First-principles data

## CaLaAuCd [F-43m]
DFT-PBEsol results
heat of formation: -0.55 eV per atom

## NbIrCuAl [P-43m]
DFT-r2SCAN results
heat of formation: -0.46 eV per atom

## TiWPt2Si4 [P2/m]
PET-OMat-S (machine-learned potential) results
lowest optical phonon frequency at Γ (imaginary shown as negative): 76.64 cm^-1

## Sr2Co3O5 [Cmmm]
PET-OMat-S (machine-learned potential) results
Hill shear modulus: 39.96 GPa
Hill-averaged Young's modulus: 104.8 GPa
ν_VRH: 0.311
v_L (polycrystal): 5.342 km s⁻¹
aggregate shear-wave velocity V_S: 2.797 km s⁻¹
Debye temperature from elastic wave velocities: 386.1 K

## La2NP [P4/nmm]
SevenNet-0 (machine-learned potential) results
c11: -74.71 GPa
c12: 261.7 GPa
c13: 49.96 GPa
c33: 137.0 GPa
c44: 1.70 GPa

## YAlTa2O8 [I-4]
DFT-r2SCAN results
calculated energy band gap: 3.87 eV

## AlS [I4/mmm]
DFT-r2SCAN results
calculated lowest direct band-gap energy E_dir: 1.742 eV

## NaPbSb [P63mc]
DFT-PBEsol results
volume: 31.5 Å3/atom

## AgNiS2 [P6_3/mmc], ε_biax = +1.5% in the (0001) plane
DFT-r2SCAN results
volume: 17.9 Å3/atom

## WRu [Pmma]
DFT-HSE06 results
D(E) averaged from about 0.2 eV below to about 0.2 eV above E_F: 0.776 states/eV per atom
⟨v_F⟩: 4.487 10⁵ m/s

## ZrAu3 [Pmmn], -3% biaxial strain in the (010) plane
DFT-PBEsol results
calculated energy band gap: 0.00 eV

## Sr3NiN2O [P4/mmm]
M06-SX results
calculated energy band gap: 2.72 eV

## Mg2ZrCu [P4/mmm]
SevenNet-l3i5 (machine-learned potential) results
lowest optical phonon frequency at Γ (imaginary shown as negative): 87.30 cm^-1

## TiCoP [F-43m]
DFT-PBEsol results
directionally averaged hole effective mass (harmonic mean): 1.383 m_0
Hill shear modulus: 111.0 GPa
Hill-averaged Young's modulus: 281.2 GPa
c11: 334.2 GPa
c12: 134.6 GPa

## BeHgGe2N4 [C222]
DFT-HSE06 results
remark: doubtful
calculated energy band gap: 0.29 eV

## Na2NiO2 [Immm], ε_biax = -1.5% in the (100) plane
mBJ results
remark: doubtful
directionally averaged hole effective mass (harmonic mean): 4.243 m_0

## CH8N4O4S [P-1]
rVV10 results
heat of formation: -0.64 eV per atom

## MgBeZn2Se4 [I-42m]
MACE-MPA-0 (machine-learned potential) results
remark: without LO-TO splitting
top zone-centre optical mode: 451 cm^-1

## Sn2Hg3Se2Te3 [C2/m]
DFT-HSE06 results
calculated energy band gap: 0.00 eV

## Ca2MgPt4Al3 [P-4m2]
TPSS results
remark: doubtful: it includes the strain energy of another functional's geometry
heat of formation: -0.88 eV per atom

## VGaO3 [P6_3/mmc]
v2-sregTM results
net magnetization: 0.40 μB/atom

## La3NbO7 [Pnma]
r2SCAN+D3(BJ)-ATM results
heat of formation: -3.61 eV per atom

## In5AlN3P3 [P3m1]
DFT-HSE06 results
D(E) averaged from about 0.4 eV below to about 0.4 eV above E_F: 0.035 states/eV per atom

## Ca2TiO4 [P4122], +1% uniaxial strain along [001]
DFT-r2SCAN results
volume: 13.6 Å3/atom

## VMo2PtSe8 [P2/m]
rev-vdW-DF2 results
volume: 20.7 Å3/atom

## Y2TiAg6 [P6/mmm]
HISS results
D(E) averaged from about 0.2 eV below to about 0.2 eV above E_F: 0.689 states/eV per atom

## Ti6PdSn [R-3]
r2SCAN+D3(BJ) results
volume: 16.5 Å3/atom

## CoPt7Ge4 [Pm], ε_biax = +2% in the (001) plane
DFT-PBEsol results
a: 5.770 Å
lattice constant b: 4.080 Å
unit-cell edge length c: 7.597 Å
D_calc: 15.93 g/cm^3
avg. NN distance r_NN: 2.454 Å
distance from platinum to the closest atom in its first coordination shell: 2.413 Å

## Hf3Zr6Ti3Fe2Se4 [P31m], at 6 gigapascals
DFT-r2SCAN results
a: 7.320 Å
unit-cell edge length c: 6.822 Å
D_calc: 8.677 g/cm^3
avg. NN distance r_NN: 2.638 Å
distance from titanium to the closest atom in its first coordination shell: 2.755 Å
distance from Ti to its farthest first-shell neighbor: 3.431 Å

## TaW3Mo4Ru4Pt4 [Immm], -4.5% biaxial strain in the (001) plane
DFT-HSE06 results
calculated energy band gap: 0.00 eV

## AgAu8In3 [R3m]
DFT-PBEsol results
D(E) averaged from about 0.4 eV below to about 0.4 eV above E_F: 0.425 states/eV per atom

## GdNi4In [F-43m]
DFT-r2SCAN results
net magnetization: 1.13 μB/atom
experiment: saturation moment per atom = 1.15 μB (powder, 2 K, SQUID magnetometry)